DFT-PBE predicts that HgZnPt2F12 (P-1) has an energy of formation of -1.6 eV/atom.
AM05 gives aluminum antimonide (Pa-3, #205) a lowest optical phonon at the zone centre (negative if imaginary) of 52.99 cm⁻¹.
DFT-PBEsol gives breithauptite (nickel antimonide) (P63/mmc, #194) an energy of formation of -0.2 eV/atom. In experiments on it, the formation enthalpy is -0.434 eV/atom (298 K).
DFT (LDA) predicts that ilmenite cadmium metastannate (R-3, #148) has a calculated band gap of 0.7 eV. As measured, CdSnO3 (R-3) has a band gap of 3.07 eV (ilmenite).
optB88-vdW predicts that zinc-blende Si0.5Ge0.5 has a volume of 22 Å³/atom.
PET-OMat-S (machine-learned potential) predicts that the indium gallium oxide InGaO3 (Cm, #8) (-1.2% uniaxial strain parallel to [010]) has a volume of 13 Å³/atom. In the lab, unstrained InGaO3 (P63/mmc) shows a volume of 11.42 Å³/atom (diffraction).
DFT-PBEsol predicts that HfSiC2 (R3m, #160) has a volume of 13 Å³/atom.
DFT-PBE predicts that beta-silicon carbide (+1% biaxial strain parallel to (001)) has a hole mass (harmonic mean over directions) of 0.536 m_e. Experimentally, unstrained SiC (3C, F-43m) has a hole mass of 0.45 m_e.
DFT (r2SCAN) predicts that the yttrium iron vanadium oxide YFeVO4 (P21/m, #11) has a net moment of 0.0 μB/atom.
DFT-PBEsol predicts that ZrSi4C3Ge2 (R3m) (at 6 GPa) (remark: doubtful: the cells may differ in a second way, such as a distortion that only some of them made, so their differences needn't come from the stated change) has a lattice constant a of 3.050 Å, a lattice constant c of 49.84 Å, a density of 4.776 g/cm³, a mean distance to the nearest neighbour of 2.054 Å, a shortest distance from C to its first shell of neighbours of 1.846 Å and a longest distance from C to its first shell of neighbours of 1.916 Å.
DFT (r2SCAN) predicts that the scandium lutetium aluminum sulfide ScLuAl2S6 (P21/c, #14) has an energy of formation of -1.6 eV/atom.
LAK predicts that copper has a volume of 12 Å³/atom. In experiments on Cu (Fm-3m), the volume is 11.60 Å³/atom (diffraction).
MACE-MPA-0+D3(BJ) (machine-learned potential) predicts that ZrGeSi2O8 (P1, #1) has a volume of 15 Å³/atom.
PBEsol0 predicts that ferroelectric LiTaO3 (R3c) has a calculated smallest direct gap of 6.079 eV. In the lab, LiTaO3 (R3c) shows a smallest direct gap of 4.9 eV (298 K).
DFT-PBEsol gives bismuth vanadate (Cmmm, #65) a density of 7.071 g/cm³, a mean distance to the nearest neighbour of 1.942 Å, a lattice constant a of 6.979 Å, a lattice constant b of 7.037 Å, a lattice constant c of 3.098 Å and a mean distance from the Bi site to its 6 nearest neighbours of 2.292 Å. Experimentally, BiVO4 (pucherite, Pbcn) has a density of 6.63 g/cm³ (calculated from unit cell, X-ray).
MACE-MPA-0 (machine-learned potential) predicts that TiHf3C3N (R3m, #160) (+0.5% biaxial strain parallel to (0001)) has an energy relative to the unstrained cell of 1.113 meV/atom and a mean in-plane stress, positive in tension of 2.991 GPa.
DFT (LDA) predicts that yttrium nitride (P-6m2, #187) (remark: doubtful: it includes the strain energy of another functional's geometry) has an energy of formation of -1.6 eV/atom. As measured, YN (fcc, Fm-3m) has a formation enthalpy of -71.5 kcal/mol (298 K).
DFT (r2SCAN) predicts that the scandium aluminum phosphide ScAlP2 (P3m1, #156) has a calculated band gap of 2.0 eV.
DFT-PBEsol gives the silver lithium oxide AgLiO (P4/mmm, #123) a bulk modulus of 86 GPa.
DFT (r2SCAN) predicts that the lanthanum ruthenium scandium oxide La2RuScO6 (I4/m, #87) (same cell size and shape as La2RuAlO6) has a net moment of 0.1 μB/atom.
DFT-PBE gives gallium antimonide (remark: without LO-TO splitting) a top optical phonon of 210 cm-1. When it is measured, the highest zone-centre phonon is 226 cm⁻¹ (by Raman scattering, on a bulk sample).
DFT-PBE gives the europium nickel arsenide EuNi2As2 (I4/mmm, #139) (+0.8% biaxial strain parallel to (001)) a net moment of 1.4 μB/atom.
DFT (LDA) predicts that defect chalcopyrite mercury gallium selenide has an energy of formation of -0.5 eV/atom.
PET-MAD-S 1.6 (machine-learned potential) predicts that the tungsten titanium silicide WTiSi2 (Pm, #6) (+0.8% uniaxial strain parallel to [100]) (remark: doubtful: it relaxed to a cell whose proportions differ from the given one's by over 8%) has an energy relative to the unstrained cell of 0.892 meV/atom and a uniaxial stress, positive in tension of 2.496 GPa.